Relaxed structures from a DFT study of Be on Ga's site in Ga2O3 (R-3c)

They can include metastable forms and reference structures, such as a clean host or a free molecule. Learned potentials proposed many of the starting structures, and made any amorphous part.

A periodic cell (BeGa75O114, charge +3), relaxed in r2SCAN with forces of up to 0.17 eV/Å left:
190
Lattice="7.4783 10.0743 4.4812 12.4638 -1.4392 -4.4812 -4.9855 11.5135 -4.4812" pbc="T T T"
O 5.835 10.278 -7.799
O 8.389 11.549 -7.803
Be 7.193 10.784 -7.122
O 8.008 9.37 -6.546
Ga 9.963 11.593 -6.531
Ga 7.494 6.929 -6.385
Ga 4.947 11.521 -6.398
O 7.036 8.707 -5.657
O 9.203 4.456 -5.608
O 6.469 5.66 -5.577
O 11.482 5.771 -5.603
O 4.273 7.082 -5.623
O 9.224 7.067 -5.648
O 1.777 8.762 -5.598
O 11.701 8.751 -5.59
O 8.982 9.953 -5.624
O 4.024 10.064 -5.584
O 1.755 11.382 -5.599
O 6.757 11.365 -5.622
O 11.645 11.372 -5.618
O 4.233 13.087 -5.584
O 9.207 13.074 -5.606
O 6.5 14.403 -5.594
O 11.475 14.378 -5.615
O 9.234 15.712 -5.595
Ga 12.476 4.34 -4.773
Ga 0.058 8.594 -4.788
Ga 12.448 12.938 -4.785
Ga 2.492 12.963 -4.766
Ga 7.476 12.971 -4.78
Ga 10.015 17.29 -4.783
Ga 7.486 4.248 -4.733
Ga 10.04 8.512 -4.682
Ga 4.818 8.627 -4.66
Ga -2.286 10.09 -4.345
Ga 12.468 1.502 -4.219
Ga 4.981 5.73 -4.175
Ga 9.97 5.699 -4.174
Ga 2.45 10.112 -4.17
Ga 12.462 10.072 -4.175
Ga 4.992 14.392 -4.175
Ga 9.977 14.399 -4.19
Ga 12.541 18.773 -4.134
Ga 7.441 10.125 -4.031
O 13.231 3.036 -3.362
O 10.962 4.308 -3.353
O 3.253 5.644 -3.363
O 8.23 5.63 -3.371
O 13.219 5.638 -3.355
O 0.747 7.332 -3.357
O 5.762 7.357 -3.431
O 8.45 8.642 -3.36
O -1.523 8.66 -3.373
O 5.705 9.935 -3.382
O 10.696 9.937 -3.393
O 0.725 9.954 -3.362
O -1.787 11.628 -3.355
O 13.212 11.646 -3.369
O 8.267 11.652 -3.375
O 0.962 12.949 -3.357
O 5.978 12.937 -3.363
O 10.961 12.961 -3.366
O -1.76 14.272 -3.398
O 3.252 14.255 -3.355
O 8.243 14.261 -3.362
O 13.235 14.278 -3.364
O 5.746 15.962 -3.352
O 10.754 15.973 -3.37
O 15.75 16.021 -3.392
O 8.487 17.277 -3.355
O 10.787 18.588 -3.352
O 8.476 -0.009 -3.343
O 10.746 1.325 -3.349
O 8.237 2.996 -3.347
O 5.97 4.313 -3.343
O 10.713 7.282 -3.331
O 13.44 8.639 -3.348
O 3.429 8.657 -3.316
O 3.241 11.647 -3.348
O 13.587 17.322 -3.321
Ga 2.487 15.811 -2.554
Ga 4.984 2.877 -2.535
Ga 9.98 2.88 -2.522
Ga 14.952 2.905 -2.538
Ga -2.434 7.188 -2.544
Ga 2.479 7.185 -2.51
Ga 7.483 7.187 -2.525
Ga 12.478 7.2 -2.516
Ga -0.019 11.524 -2.513
Ga 4.965 11.537 -2.506
Ga 9.994 11.525 -2.523
Ga 14.951 11.508 -2.526
Ga 7.494 15.835 -2.541
Ga 12.46 15.822 -2.546
Ga 9.976 20.136 -2.545
Ga 5.02 0.015 -1.976
Ga 2.499 4.324 -1.953
Ga -0.024 17.26 -1.97
Ga 9.987 17.263 -1.964
Ga 7.476 4.313 -1.926
Ga 12.476 4.328 -1.934
Ga 0.019 8.648 -1.94
Ga 4.978 8.641 -1.878
Ga 9.965 8.638 -1.9
Ga 14.984 8.635 -1.928
Ga 2.482 12.946 -1.937
Ga 7.477 12.967 -1.937
Ga 12.467 12.959 -1.947
Ga 17.45 12.952 -1.94
Ga 4.993 17.261 -1.944
O 6.562 20.119 -1.181
O 4.226 1.552 -1.123
O 1.509 2.889 -1.129
O 6.494 2.873 -1.116
O -0.748 4.212 -1.128
O 4.226 4.182 -1.123
O 9.212 4.192 -1.112
O 1.745 5.894 -1.12
O 6.717 5.897 -1.129
O 11.719 5.893 -1.104
O 16.756 5.89 -1.092
O 4.016 7.192 -1.118
O 8.986 7.194 -1.107
O 13.997 7.201 -1.11
O 1.743 8.512 -1.107
O 6.727 8.514 -1.129
O 11.707 8.507 -1.118
O 16.74 8.505 -1.093
O 4.23 10.215 -1.105
O 9.211 10.206 -1.118
O 14.217 10.197 -1.113
O 1.49 11.514 -1.112
O 6.503 11.506 -1.131
O 11.486 11.509 -1.132
O 16.475 11.518 -1.109
O 4.225 12.824 -1.112
O 9.215 12.82 -1.124
O 14.194 12.801 -1.117
O 1.725 14.507 -1.121
O 6.725 14.529 -1.121
O 11.7 14.529 -1.125
O 3.996 15.838 -1.104
O 9.001 15.84 -1.122
O 1.706 17.08 -1.136
O 6.725 17.142 -1.119
O 4.219 18.871 -1.057
Ga 2.448 18.602 -0.42
Ga 2.482 1.462 -0.338
Ga 4.984 5.747 -0.297
Ga 9.978 5.75 -0.29
Ga 2.485 10.085 -0.274
Ga 7.479 10.081 -0.279
Ga 12.477 10.075 -0.309
Ga 17.473 10.098 -0.283
Ga 4.992 14.39 -0.295
Ga 9.967 14.391 -0.3
Ga 4.986 2.874 0.282
Ga 2.491 7.21 0.308
Ga 7.476 7.189 0.296
Ga 12.479 7.188 0.302
Ga 4.988 11.513 0.317
Ga 9.977 11.525 0.29
Ga 14.967 11.492 0.302
Ga 2.497 15.789 0.285
Ga 7.485 15.823 0.29
O 5.737 4.445 1.106
O 3.479 5.769 1.119
O 5.756 7.076 1.139
O 10.726 7.059 1.131
O 3.255 8.769 1.137
O 8.231 8.76 1.134
O 13.233 8.764 1.111
O 5.975 10.065 1.141
O 10.956 10.084 1.115
O 3.251 11.381 1.134
O 8.247 11.377 1.133
O 13.224 11.382 1.119
O 5.745 13.086 1.118
O 10.732 13.088 1.116
O 3.477 14.391 1.133
O 8.469 14.394 1.115
O 5.749 15.698 1.117
O 8.457 5.765 1.151
Ga 9.977 8.644 1.867
Ga 7.479 12.959 1.931
Ga 4.982 8.633 1.966
Ga 7.482 10.089 2.542
O 9.217 9.923 3.411
O 6.736 11.661 3.357
O 6.575 8.651 3.45

A periodic cell (BeGa31O48, charge +2, atomic moments summing to 0.9 μB), relaxed in r2SCAN with forces of up to 0.40 eV/Å left:
80
Lattice="-4.9855 -8.6352 0 -9.971 0 0 -4.9855 -2.8784 -8.9624" pbc="T T T"
Ga -12.282 -4.269 -8.792
Ga -14.949 -8.643 -8.658
Ga -10.048 -8.626 -8.723
Ga -7.466 -4.318 -8.651
O -8.936 -10.218 -7.869
O -9.228 -7.116 -7.855
O -14.22 -6.966 -7.85
O -11.497 -5.728 -7.861
O -13.997 -10.062 -7.825
O -16.708 -8.79 -7.848
O -11.727 -8.754 -7.832
O -6.42 -5.739 -7.833
O -9.207 -4.487 -7.847
O -6.816 -2.76 -7.771
O -11.657 -2.749 -7.849
O -14.263 -2.936 -7.608
Ga -12.471 -7.16 -7.031
Ga -7.494 -7.22 -7.026
Ga -9.935 -2.915 -7.001
Be -5.65 -2.901 -6.717
Ga -17.37 -10.102 -6.377
Ga -12.538 -10.026 -6.406
Ga -9.963 -5.778 -6.425
Ga -15.04 -5.846 -6.318
O -13.259 -5.835 -5.671
O -5.749 -4.176 -5.681
O -10.764 -10.271 -5.644
O -15.671 -10.23 -5.576
O -8.256 -8.555 -5.642
O -13.257 -8.466 -5.604
O -15.974 -7.268 -5.582
O -10.972 -7.208 -5.621
O -8.218 -5.914 -5.622
O -10.702 -4.219 -5.589
O -8.459 -2.89 -5.577
O -13.351 -2.879 -5.521
Ga -9.987 -8.682 -4.828
Ga -12.423 -4.359 -4.76
Ga -7.491 -4.344 -4.761
Ga -14.959 -8.667 -4.726
Ga -12.458 -7.226 -4.193
Ga -7.491 -7.236 -4.179
Ga -9.959 -2.901 -4.173
Ga -4.96 -2.901 -4.202
O -11.467 -8.667 -3.403
O -14.192 -7.34 -3.351
O -9.217 -7.348 -3.391
O -11.722 -5.661 -3.368
O -6.726 -5.652 -3.381
O -4.013 -4.354 -3.367
O -6.713 -3.044 -3.367
O -4.209 -1.333 -3.394
O -6.488 -8.66 -3.335
O -8.988 -4.33 -3.324
O -11.683 -3.033 -3.326
O -9.208 -1.328 -3.334
Ga -9.967 -5.796 -2.551
Ga -7.456 -1.455 -2.592
Ga -5.008 -5.785 -2.55
Ga -2.483 -1.465 -2.53
Ga -9.925 -8.659 -1.999
Ga -12.503 -4.358 -1.963
Ga -14.935 -8.651 -1.918
Ga -7.484 -4.324 -1.938
O -5.912 -1.476 -1.188
O -13.168 -8.776 -1.119
O -8.212 -8.795 -1.122
O -10.677 -7.106 -1.148
O -5.75 -7.093 -1.089
O -13.467 -5.797 -1.087
O -8.459 -5.754 -1.097
O -10.769 -4.536 -1.131
O -5.746 -4.451 -1.136
O -3.209 -2.777 -1.112
O -8.254 -2.715 -1.047
O -10.894 -1.446 -1.043
Ga -12.379 -7.191 -0.361
Ga -10.034 -2.999 -0.41
Ga -7.501 -7.221 -0.271
Ga -4.942 -2.902 -0.311

A periodic cell (BeGa31O48, charge +3), relaxed in HSE06 with forces of up to 0.19 eV/Å left:
80
Lattice="-4.9855 -8.6352 0 -9.971 0 0 -4.9855 -2.8784 -8.9624" pbc="T T T"
Ga -12.203 -4.293 -8.819
Ga -14.922 -8.641 -8.678
Ga -10.071 -8.602 -8.742
Ga -7.435 -4.306 -8.658
O -16.688 -8.741 -7.875
O -9.22 -7.121 -7.869
O -14.221 -6.979 -7.866
O -11.471 -5.746 -7.87
O -9.178 -4.501 -7.868
O -11.607 -2.749 -7.896
O -13.979 -10.067 -7.834
O -11.726 -8.75 -7.828
O -6.405 -5.725 -7.828
O -6.757 -2.766 -7.777
O -8.891 -10.237 -7.695
O -14.096 -2.873 -7.124
Ga -7.503 -7.166 -7.035
Ga -12.479 -7.15 -7.045
Ga -9.913 -2.938 -7.032
Be -5.742 -2.908 -6.616
Ga -12.568 -10.001 -6.409
Ga -17.248 -9.929 -6.439
Ga -9.981 -5.784 -6.432
Ga -15.061 -5.847 -6.318
O -13.41 -2.81 -5.846
O -13.279 -5.797 -5.728
O -10.823 -10.282 -5.582
O -15.649 -10.204 -5.583
O -8.241 -8.516 -5.624
O -13.264 -8.449 -5.59
O -15.978 -7.261 -5.57
O -10.981 -7.213 -5.613
O -8.242 -5.91 -5.632
O -10.732 -4.216 -5.622
O -5.774 -4.176 -5.629
O -8.476 -2.893 -5.591
Ga -9.981 -8.689 -4.842
Ga -12.415 -4.419 -4.764
Ga -7.541 -4.362 -4.757
Ga -14.957 -8.649 -4.698
Ga -12.447 -7.268 -4.178
Ga -7.495 -7.241 -4.171
Ga -9.976 -2.897 -4.194
Ga -5.076 -2.905 -4.101
O -11.476 -8.686 -3.375
O -9.225 -7.366 -3.387
O -11.742 -5.677 -3.378
O -6.739 -5.657 -3.375
O -4.019 -4.339 -3.427
O -11.743 -3.033 -3.441
O -4.209 -1.362 -3.437
O -6.493 -8.663 -3.325
O -14.184 -7.342 -3.338
O -9.014 -4.337 -3.345
O -6.781 -3.055 -3.334
O -9.228 -1.33 -3.325
Ga -9.971 -5.803 -2.568
Ga -5.012 -5.793 -2.574
Ga -7.494 -1.457 -2.588
Ga -2.492 -1.479 -2.555
Ga -9.921 -8.654 -1.997
Ga -12.5 -4.379 -1.967
Ga -14.953 -8.661 -1.891
Ga -7.493 -4.335 -1.922
O -10.682 -7.097 -1.161
O -10.763 -4.526 -1.169
O -5.725 -4.455 -1.16
O -5.88 -1.498 -1.207
O -13.2 -8.801 -1.052
O -8.205 -8.807 -1.131
O -5.74 -7.094 -1.07
O -13.465 -5.818 -1.079
O -8.455 -5.767 -1.102
O -3.19 -2.795 -1.149
O -10.891 -1.471 -1.052
O -8.237 -2.728 -1.047
Ga -12.375 -7.216 -0.369
Ga -10.013 -3.013 -0.42
Ga -7.492 -7.232 -0.276
Ga -4.896 -2.914 -0.319

A periodic cell (BeGa31O48, charge +2, net moment 1 μB), relaxed in HSE06 with forces of up to 0.23 eV/Å left:
80
Lattice="-4.9855 -8.6352 0 -9.971 0 0 -4.9855 -2.8784 -8.9624" pbc="T T T"
Ga -12.292 -4.274 -8.774
Ga -14.946 -8.652 -8.67
Ga -9.974 -8.581 -8.693
Ga -7.411 -4.237 -8.638
O -13.965 -10.069 -7.853
O -16.694 -8.729 -7.881
O -11.705 -8.731 -7.862
O -14.205 -6.975 -7.866
O -9.188 -7.023 -7.865
O -9.171 -4.419 -7.859
O -11.699 -2.723 -7.878
O -9.048 -10.011 -7.849
O -11.487 -5.716 -7.846
O -6.381 -5.665 -7.799
O -6.627 -2.672 -7.843
Be -5.164 -2.36 -7.201
Ga -12.456 -7.189 -7.042
Ga -7.468 -7.171 -7.028
Ga -9.963 -2.876 -7.025
O -14.186 -3.707 -6.88
Ga -17.468 -10.047 -6.539
Ga -12.458 -10.093 -6.44
Ga -14.969 -5.837 -6.354
Ga -9.975 -5.777 -6.445
O -13.443 -3.111 -5.79
O -10.666 -10.31 -5.672
O -15.763 -10.232 -5.631
O -13.232 -8.541 -5.622
O -8.241 -8.548 -5.623
O -15.958 -7.255 -5.608
O -10.954 -7.229 -5.628
O -13.229 -5.932 -5.626
O -8.254 -5.919 -5.609
O -10.715 -4.22 -5.607
O -8.474 -2.881 -5.605
O -5.82 -4.415 -5.315
Ga -14.966 -8.685 -4.785
Ga -9.971 -8.681 -4.826
Ga -12.411 -4.443 -4.747
Ga -7.662 -4.344 -4.719
Ga -12.47 -7.262 -4.209
Ga -7.481 -7.244 -4.195
Ga -10.023 -2.87 -4.202
Ga -5.066 -2.897 -4.15
O -11.474 -8.675 -3.395
O -6.501 -8.668 -3.357
O -14.199 -7.352 -3.373
O -9.211 -7.348 -3.371
O -11.72 -5.678 -3.379
O -6.726 -5.633 -3.389
O -4.012 -4.319 -3.389
O -11.747 -3.022 -3.406
O -4.222 -1.355 -3.424
O -9.242 -1.328 -3.36
O -9.035 -4.304 -3.326
O -6.786 -3.008 -3.33
Ga -4.985 -5.776 -2.558
Ga -7.506 -1.421 -2.575
Ga -9.982 -5.794 -2.55
Ga -2.51 -1.452 -2.543
Ga -9.943 -8.626 -1.972
Ga -12.497 -4.325 -1.973
Ga -14.97 -8.629 -1.946
Ga -7.469 -4.287 -1.898
O -5.747 -7.047 -1.157
O -13.459 -5.75 -1.153
O -10.767 -4.497 -1.154
O -5.917 -1.449 -1.166
O -13.222 -8.78 -1.089
O -8.206 -8.765 -1.133
O -10.727 -7.082 -1.141
O -8.463 -5.731 -1.122
O -5.726 -4.415 -1.129
O -3.189 -2.742 -1.129
O -10.896 -1.439 -1.066
O -8.259 -2.7 -1.032
Ga -10.034 -2.982 -0.404
Ga -12.48 -7.165 -0.346
Ga -7.463 -7.174 -0.311
Ga -4.906 -2.86 -0.312

A periodic cell (BeGa31O48, charge +1), relaxed in HSE06 with forces of up to 0.21 eV/Å left:
80
Lattice="-4.9855 -8.6352 0 -9.971 0 0 -4.9855 -2.8784 -8.9624" pbc="T T T"
Ga -14.935 -8.646 -8.655
Ga -9.977 -8.577 -8.685
Ga -12.371 -4.247 -8.67
Ga -7.41 -4.245 -8.641
O -9.033 -10.003 -7.857
O -16.685 -8.713 -7.877
O -11.709 -8.72 -7.857
O -9.187 -7.022 -7.855
O -9.161 -4.422 -7.855
O -11.639 -2.681 -7.899
O -6.613 -2.676 -7.857
O -13.948 -10.072 -7.849
O -14.228 -6.978 -7.846
O -11.493 -5.71 -7.824
O -6.401 -5.674 -7.81
Be -5.124 -2.411 -7.226
O -13.979 -3.775 -7.1
Ga -12.489 -7.184 -7.033
Ga -7.46 -7.164 -7.008
Ga -9.935 -2.878 -7.014
Ga -17.439 -10.044 -6.554
Ga -12.432 -10.106 -6.432
Ga -9.972 -5.788 -6.432
Ga -15.021 -5.709 -6.285
O -13.365 -3.162 -5.93
O -10.642 -10.288 -5.703
O -15.745 -10.226 -5.624
O -13.228 -8.553 -5.612
O -8.226 -8.562 -5.62
O -15.957 -7.225 -5.582
O -10.953 -7.238 -5.617
O -13.242 -5.94 -5.61
O -8.253 -5.938 -5.594
O -10.703 -4.226 -5.607
O -8.461 -2.887 -5.595
O -5.846 -4.295 -5.396
Ga -14.966 -8.675 -4.783
Ga -9.96 -8.7 -4.824
Ga -12.406 -4.449 -4.756
Ga -7.566 -4.374 -4.725
Ga -12.471 -7.274 -4.203
Ga -7.482 -7.243 -4.162
Ga -5.12 -2.962 -4.223
Ga -9.988 -2.887 -4.198
O -4.243 -1.402 -3.455
O -11.485 -8.687 -3.378
O -6.509 -8.687 -3.351
O -14.206 -7.359 -3.363
O -9.224 -7.374 -3.365
O -11.718 -5.687 -3.383
O -4.01 -4.335 -3.403
O -11.741 -3.029 -3.422
O -6.782 -5.681 -3.283
O -9.025 -4.326 -3.334
O -6.792 -3.01 -3.288
O -9.238 -1.334 -3.343
Ga -5.012 -5.78 -2.564
Ga -2.54 -1.472 -2.563
Ga -9.983 -5.798 -2.549
Ga -7.506 -1.433 -2.523
Ga -9.965 -8.64 -1.962
Ga -12.511 -4.326 -1.983
Ga -14.98 -8.643 -1.941
Ga -7.479 -4.307 -1.897
O -13.463 -5.75 -1.155
O -10.779 -4.494 -1.164
O -13.235 -8.775 -1.071
O -8.217 -8.77 -1.137
O -10.731 -7.076 -1.148
O -5.742 -7.062 -1.138
O -8.484 -5.735 -1.091
O -5.73 -4.414 -1.112
O -3.215 -2.748 -1.145
O -10.906 -1.453 -1.064
O -5.949 -1.433 -1.123
O -8.271 -2.706 -1.003
Ga -12.476 -7.159 -0.355
Ga -10.044 -2.997 -0.38
Ga -7.461 -7.177 -0.306
Ga -4.934 -2.847 -0.304

A periodic cell (BeGa31O48, net moment 1 μB), relaxed in HSE06 with forces of up to 0.31 eV/Å left:
80
Lattice="-4.9855 -8.6352 0 -9.971 0 0 -4.9855 -2.8784 -8.9624" pbc="T T T"
Ga -14.955 -8.618 -8.669
Ga -12.525 -4.306 -8.668
Ga -7.498 -4.324 -8.679
Ga -9.991 -8.684 -8.629
O -13.993 -10.09 -7.885
O -16.735 -8.808 -7.875
O -11.756 -8.754 -7.877
O -14.216 -7.042 -7.862
O -6.522 -5.768 -7.868
O -11.516 -5.739 -7.86
O -14.288 -4.361 -7.882
O -9.24 -4.437 -7.861
O -6.68 -2.779 -7.878
O -11.77 -2.731 -7.856
O -9.234 -7.089 -7.846
O -9.306 -10.191 -7.564
Be -5.124 -3.012 -7.468
Ga -12.486 -7.183 -7.03
Ga -7.476 -7.217 -7.039
Ga -10.001 -2.868 -7.023
Ga -12.457 -10.094 -6.525
Ga -17.551 -10.156 -6.399
Ga -9.961 -5.75 -6.446
Ga -14.97 -5.67 -6.439
O -15.73 -10.213 -5.625
O -10.697 -10.086 -5.639
O -13.214 -8.525 -5.637
O -8.215 -8.507 -5.621
O -15.92 -7.181 -5.634
O -10.948 -7.171 -5.613
O -13.227 -5.884 -5.621
O -8.225 -5.882 -5.622
O -10.701 -4.193 -5.609
O -5.757 -4.148 -5.626
O -8.44 -2.857 -5.636
O -13.354 -2.922 -5.47
Ga -14.956 -8.64 -4.827
Ga -9.917 -8.544 -4.762
Ga -12.416 -4.352 -4.755
Ga -7.455 -4.299 -4.817
Ga -4.913 -2.932 -4.293
Ga -12.472 -7.206 -4.21
Ga -7.434 -7.178 -4.212
Ga -9.956 -2.864 -4.194
O -11.474 -8.635 -3.393
O -6.487 -8.638 -3.389
O -14.195 -7.325 -3.374
O -9.178 -7.309 -3.383
O -11.698 -5.652 -3.354
O -6.71 -5.621 -3.371
O -8.971 -4.304 -3.378
O -6.676 -2.983 -3.417
O -9.191 -1.298 -3.379
O -4.222 -1.31 -3.384
O -3.987 -4.356 -3.321
O -11.656 -3.027 -3.319
Ga -9.949 -5.749 -2.558
Ga -7.451 -1.453 -2.572
Ga -2.48 -1.457 -2.571
Ga -4.99 -5.767 -2.535
Ga -9.949 -8.676 -1.972
Ga -14.951 -8.643 -1.976
Ga -7.47 -4.308 -1.969
Ga -12.482 -4.33 -1.928
O -10.677 -7.09 -1.162
O -10.955 -1.443 -1.151
O -8.228 -8.777 -1.144
O -13.228 -8.732 -1.111
O -5.74 -7.08 -1.128
O -13.45 -5.804 -1.054
O -8.456 -5.747 -1.143
O -10.737 -4.471 -1.119
O -5.752 -4.462 -1.123
O -3.269 -2.761 -1.121
O -8.245 -2.739 -1.145
O -5.981 -1.433 -1.135
Ga -12.364 -7.207 -0.37
Ga -7.488 -7.203 -0.35
Ga -9.992 -2.876 -0.317
Ga -5.015 -2.888 -0.313

A periodic cell (BeGa31O48, charge -1), relaxed in HSE06 with forces of up to 0.21 eV/Å left:
80
Lattice="-4.9855 -8.6352 0 -9.971 0 0 -4.9855 -2.8784 -8.9624" pbc="T T T"
Ga -9.958 -8.659 -8.651
Ga -12.487 -4.316 -8.651
Ga -7.46 -4.296 -8.651
Ga -14.954 -8.637 -8.649
O -9.055 -10.179 -7.87
O -14.254 -4.335 -7.869
O -6.595 -2.754 -7.869
O -13.948 -10.08 -7.844
O -16.705 -8.78 -7.844
O -11.695 -8.761 -7.838
O -9.211 -7.08 -7.83
O -14.208 -7.042 -7.844
O -11.494 -5.753 -7.833
O -6.501 -5.75 -7.839
O -9.199 -4.437 -7.831
O -11.709 -2.757 -7.838
Be -4.981 -2.878 -7.64
Ga -12.483 -7.2 -7.006
Ga -7.464 -7.212 -7.006
Ga -9.961 -2.86 -7.006
Ga -17.535 -10.149 -6.414
Ga -12.353 -10.117 -6.415
Ga -9.97 -5.759 -6.418
Ga -14.973 -5.645 -6.416
O -15.72 -10.213 -5.613
O -13.21 -8.516 -5.614
O -8.243 -8.528 -5.614
O -15.935 -7.186 -5.613
O -10.957 -7.182 -5.589
O -13.229 -5.873 -5.613
O -8.243 -5.903 -5.59
O -10.708 -4.195 -5.59
O -8.437 -2.879 -5.612
O -10.74 -10.141 -5.502
O -5.79 -4.24 -5.5
O -13.376 -2.9 -5.5
Ga -14.955 -8.637 -4.826
Ga -9.973 -8.625 -4.752
Ga -12.447 -4.323 -4.752
Ga -7.486 -4.329 -4.752
Ga -4.983 -2.88 -4.344
Ga -12.471 -7.199 -4.185
Ga -7.47 -7.204 -4.186
Ga -9.966 -2.871 -4.185
O -6.497 -8.648 -3.376
O -14.207 -7.317 -3.375
O -9.204 -7.317 -3.351
O -11.704 -5.637 -3.351
O -8.997 -4.316 -3.352
O -9.202 -1.304 -3.375
O -11.492 -8.603 -3.318
O -6.743 -5.654 -3.317
O -3.997 -4.321 -3.332
O -11.67 -3.013 -3.317
O -6.722 -3.009 -3.331
O -4.228 -1.304 -3.331
Ga -9.969 -5.758 -2.523
Ga -4.99 -5.743 -2.546
Ga -2.5 -1.454 -2.545
Ga -7.459 -1.441 -2.545
Ga -14.954 -8.637 -1.981
Ga -9.959 -8.651 -1.936
Ga -12.479 -4.321 -1.936
Ga -7.467 -4.304 -1.936
O -13.219 -8.764 -1.136
O -8.221 -8.76 -1.101
O -10.714 -7.077 -1.107
O -5.743 -7.075 -1.136
O -13.441 -5.772 -1.099
O -8.457 -5.745 -1.105
O -10.736 -4.458 -1.107
O -5.74 -4.451 -1.1
O -3.246 -2.754 -1.1
O -8.245 -2.748 -1.101
O -10.945 -1.441 -1.135
O -5.964 -1.439 -1.099
Ga -12.455 -7.208 -0.293
Ga -7.469 -7.188 -0.293
Ga -9.981 -2.88 -0.293
Ga -4.983 -2.88 -0.294

A periodic cell (BeGa31O48, charge +3), relaxed in DD-RSH-CAM with forces of up to 0.15 eV/Å left:
80
Lattice="-4.9855 -8.6352 0 -9.971 0 0 -4.9855 -2.8784 -8.9624" pbc="T T T"
Ga -10.076 -8.59 -8.754
Ga -12.184 -4.293 -8.833
Ga -14.92 -8.643 -8.685
Ga -7.434 -4.307 -8.662
O -16.685 -8.742 -7.874
O -9.22 -7.117 -7.872
O -14.221 -6.979 -7.868
O -11.468 -5.747 -7.872
O -9.177 -4.5 -7.869
O -11.602 -2.752 -7.903
O -13.978 -10.066 -7.834
O -11.726 -8.748 -7.832
O -6.406 -5.726 -7.825
O -6.767 -2.767 -7.767
O -8.876 -10.23 -7.678
O -14.096 -2.847 -7.103
Ga -7.506 -7.167 -7.028
Ga -12.48 -7.148 -7.041
Ga -9.914 -2.938 -7.028
Be -5.747 -2.905 -6.611
Ga -12.571 -10.001 -6.414
Ga -17.247 -9.923 -6.445
Ga -9.983 -5.782 -6.44
Ga -15.066 -5.852 -6.317
O -13.409 -2.796 -5.856
O -13.282 -5.8 -5.726
O -10.831 -10.282 -5.577
O -15.653 -10.203 -5.582
O -13.265 -8.452 -5.587
O -8.239 -8.509 -5.621
O -15.979 -7.261 -5.566
O -10.982 -7.213 -5.616
O -8.245 -5.91 -5.634
O -10.735 -4.218 -5.623
O -5.779 -4.173 -5.627
O -8.485 -2.894 -5.591
Ga -9.98 -8.688 -4.835
Ga -12.41 -4.43 -4.754
Ga -7.547 -4.362 -4.754
Ga -14.958 -8.651 -4.692
Ga -12.447 -7.274 -4.182
Ga -7.495 -7.241 -4.176
Ga -9.978 -2.898 -4.202
Ga -5.083 -2.905 -4.103
O -11.477 -8.688 -3.375
O -9.223 -7.367 -3.384
O -11.743 -5.681 -3.378
O -6.738 -5.657 -3.375
O -4.019 -4.338 -3.426
O -11.741 -3.038 -3.441
O -4.212 -1.362 -3.435
O -6.494 -8.666 -3.325
O -14.186 -7.345 -3.339
O -9.015 -4.341 -3.349
O -6.783 -3.056 -3.333
O -9.227 -1.33 -3.327
Ga -9.971 -5.805 -2.563
Ga -5.011 -5.795 -2.572
Ga -7.496 -1.459 -2.587
Ga -2.492 -1.482 -2.551
Ga -9.917 -8.652 -2.003
Ga -12.5 -4.38 -1.971
Ga -14.953 -8.663 -1.896
Ga -7.493 -4.335 -1.93
O -10.682 -7.097 -1.163
O -10.762 -4.529 -1.172
O -5.724 -4.455 -1.164
O -3.191 -2.797 -1.152
O -5.872 -1.498 -1.211
O -13.194 -8.802 -1.055
O -8.202 -8.808 -1.129
O -5.739 -7.094 -1.067
O -13.463 -5.819 -1.08
O -8.455 -5.766 -1.102
O -8.237 -2.728 -1.051
O -10.889 -1.474 -1.051
Ga -12.372 -7.218 -0.365
Ga -10.013 -3.02 -0.421
Ga -7.492 -7.231 -0.27
Ga -4.891 -2.914 -0.315

A periodic cell (BeGa31O48, charge +2, net moment 1 μB), relaxed in DD-RSH-CAM with forces of up to 0.17 eV/Å left:
80
Lattice="-4.9855 -8.6352 0 -9.971 0 0 -4.9855 -2.8784 -8.9624" pbc="T T T"
Ga -12.274 -4.269 -8.783
Ga -14.945 -8.657 -8.675
Ga -9.971 -8.579 -8.701
Ga -7.406 -4.234 -8.644
O -16.691 -8.731 -7.88
O -11.701 -8.729 -7.864
O -14.202 -6.975 -7.865
O -9.184 -7.023 -7.865
O -9.165 -4.42 -7.86
O -11.693 -2.718 -7.88
O -13.963 -10.07 -7.849
O -9.043 -10.002 -7.85
O -11.48 -5.716 -7.847
O -6.377 -5.665 -7.8
O -6.628 -2.667 -7.841
Be -5.152 -2.363 -7.202
Ga -12.448 -7.191 -7.038
Ga -7.469 -7.176 -7.016
Ga -9.958 -2.878 -7.02
O -14.174 -3.699 -6.889
Ga -17.465 -10.049 -6.544
Ga -9.974 -5.776 -6.45
Ga -12.456 -10.095 -6.443
Ga -14.962 -5.845 -6.376
O -13.442 -3.114 -5.794
O -10.664 -10.312 -5.668
O -15.758 -10.232 -5.631
O -13.233 -8.543 -5.618
O -8.239 -8.547 -5.622
O -15.958 -7.248 -5.605
O -10.953 -7.23 -5.63
O -13.23 -5.935 -5.629
O -8.259 -5.923 -5.605
O -10.718 -4.219 -5.61
O -8.472 -2.885 -5.603
O -5.836 -4.426 -5.307
Ga -14.969 -8.682 -4.779
Ga -9.969 -8.678 -4.821
Ga -12.417 -4.44 -4.753
Ga -7.679 -4.354 -4.695
Ga -12.471 -7.262 -4.215
Ga -7.483 -7.241 -4.188
Ga -10.031 -2.868 -4.212
Ga -5.065 -2.886 -4.147
O -11.477 -8.675 -3.396
O -6.503 -8.668 -3.357
O -14.202 -7.351 -3.376
O -9.216 -7.349 -3.367
O -11.726 -5.674 -3.386
O -6.742 -5.634 -3.372
O -4.025 -4.322 -3.395
O -11.751 -3.021 -3.407
O -9.245 -1.327 -3.362
O -4.223 -1.35 -3.418
O -9.046 -4.302 -3.326
O -6.784 -3.009 -3.323
Ga -4.994 -5.78 -2.551
Ga -7.509 -1.423 -2.576
Ga -9.988 -5.793 -2.544
Ga -2.51 -1.452 -2.537
Ga -14.969 -8.629 -1.953
Ga -9.943 -8.624 -1.974
Ga -12.501 -4.325 -1.985
Ga -7.468 -4.29 -1.894
O -5.746 -7.05 -1.156
O -13.456 -5.749 -1.156
O -10.771 -4.499 -1.157
O -5.911 -1.449 -1.164
O -13.217 -8.78 -1.095
O -8.203 -8.763 -1.132
O -10.727 -7.079 -1.142
O -8.465 -5.731 -1.114
O -5.726 -4.414 -1.125
O -3.192 -2.745 -1.136
O -10.894 -1.44 -1.067
O -8.257 -2.699 -1.032
Ga -10.033 -2.989 -0.412
Ga -12.481 -7.164 -0.344
Ga -7.461 -7.171 -0.304
Ga -4.898 -2.86 -0.306
